Calculated properties

| formula | space group | method | average volume per atom [Å³/atom] | expt. |
|---|---|---|---|---|
| Rh2P | Fm-3m | LDA | 13.6 | volume = 13.90 Å³/atom (diffraction) |